Formula; Space group; Case; Functional; Remark; Result; measured
YGa2Ge2; P-3m1; -; MS2; -; calculated bandgap 0.00 eV; -
Mn4FeGa; C2/m; -; HSE06 hybrid DFT; doubtful; V/N 16.0 Å³/atom; -
MgAl4As4Se; R3m; -; HSE06 hybrid DFT; -; ΔHf -0.76 eV atom⁻¹; -
CsKS; P4/nmm; -; PET-OMAD-S (machine-learned potential); -; V/N 34.6 Å³/atom; -
ZnN6; P21/c; (100) biaxial strain, ε = +1.5%; CHGNet 0.3.0+D3(BJ) (machine-learned potential); without LO-TO splitting; highest-frequency Γ mode without LO–TO splitting 2278 cm⁻¹; -
RbIBr2; R-3m; -; HSE06 hybrid DFT; without LO-TO splitting; highest-frequency Γ mode without LO–TO splitting 168 cm⁻¹; -
beta-MoB2; R-3m; at 5 GPa; DFT (PBEsol); -; V/N 8.9 Å³/atom; MoB2 (P6/mmm) at ambient pressure: volume 8.36 Å³/atom (diffraction)
KSnO3; P4mm; -; DFT (PBEsol); -; lowest optical-branch frequency at the BZ center (negative for an imaginary mode) 101.9 cm⁻¹; -
YInGe2O7; C2; (001) biaxial strain, ε = -1%; r2SCAN meta-GGA; -; "strain-induced change in total energy 1.573 meV atom⁻¹; avg. in-plane stress (+ = tension) -1.887 GPa"; -
CaInO2Br; C2/m; -; MACE-MPA-0 (machine-learned potential); -; lowest optical-branch frequency at the BZ center (negative for an imaginary mode) 52.66 cm⁻¹; -
TiNb2TaC4; Pmmm; -; HSE06 hybrid DFT; -; average DOS within approximately ±0.2 eV of the Fermi level 0.298 states/eV per atom; -
CrRu2Pb; R-3m; -; SevenNet-l3i5 (machine-learned potential); -; "Voigt–Reuss–Hill shear modulus 42.01 GPa; VRH Young's modulus 116.8 GPa; maximum zone-centre vibrational frequency of the computational cell 174.3 cm⁻¹; polycrystalline Poisson's ratio ν (Hill average) 0.391; speed of sound (longitudinal, polycrystalline) 4.418 km s⁻¹; vt (polycrystal) 1.870 km s⁻¹"; -
Cu7Ag; Fm-3m; -; DFT (PBEsol); -; lowest optical-branch frequency at the BZ center (negative for an imaginary mode) 94.05 cm⁻¹; -
TaCuRhZn; I-4m2; -; SevenNet-l3i5 (machine-learned potential); -; ΔHf -0.27 eV atom⁻¹; -
ZrTa5C6; P-3m1; -; WC; -; average DOS within approximately ±0.4 eV of the Fermi level 0.302 states/eV per atom; -
Zr3B4; Immm; -; PET-OMAD-S (machine-learned potential); without LO-TO splitting; highest-frequency Γ mode without LO–TO splitting 675 cm⁻¹; -